Calculated properties

vdW-DF-C09 predicts that Re2NiSn3 [Cmmm] has a D(E) averaged from about 0.4 eV below to about 0.4 eV above EF of 0.560 states/eV per atom.
r²SCAN gives NaInGeF6 [P312] (on the lattice of NaInSnF6) (remark: without LO-TO splitting) a top zone-centre optical mode of 587 1/cm.
LC-ωPBE predicts that ordered Mg0.5Cd0.25Zn0.25S [I-42m] has a theoretical electronic band gap of 8.49 eV.
PET-OMat-S (machine-learned potential) predicts that Fe2Co4NiPtB4 [Amm2] has a Hill-averaged shear modulus GH of 84.76 GPa, a Hill-averaged Young's modulus of 227.9 GPa, a highest zone-center phonon frequency of the computed cell of 528.0 1/cm, a ν (Hill average) of 0.345, a polycrystalline longitudinal sound velocity of 6.110 km s⁻¹ and an aggregate shear-wave velocity VS of 2.975 km s⁻¹.
GGA-PBEsol predicts that LaZr2Ir2 [I4/mmm] has an atomic volume of 22.2 Å^3/atom.
HSE06 gives Ru2N [P6_3/mmc] a D(E) averaged from about 0.2 eV below to about 0.2 eV above EF of 0.714 states/eV per atom.
r²SCAN+D3(BJ) gives sulphur [P3_221] (uniaxially strained by +0.75% along [0001]) (remark: without LO-TO splitting) a top zone-centre optical mode of 505 1/cm. In the lab, unstrained S (Fddd) shows a highest zone-centre phonon of 476.8 cm⁻¹ (vibrational spectroscopy below 20 K).
B3PW91 predicts that Ca2LaRuO6 [P-1] (remark: not the ground state) has a max. atomic spin moment ms of 2.176 μB.
revM11 predicts that Cs2Se [Fm-3m] (on the lattice of Cs2S) has a theoretical min. direct gap of 6.570 eV.
LDA gives Co2AlSi2 [P-3m1] ((0001) in-plane biaxial strain of +1%) an atomic volume of 12.0 Å^3/atom.
MVS predicts that BaTeI [Immm] has a hole effective mass mh* harmonically averaged over directions of 1.336 m0.
GGA-PBEsol gives Mg2ZrTi [P4mm] (remark: without LO-TO splitting) a top zone-centre optical mode of 244 1/cm.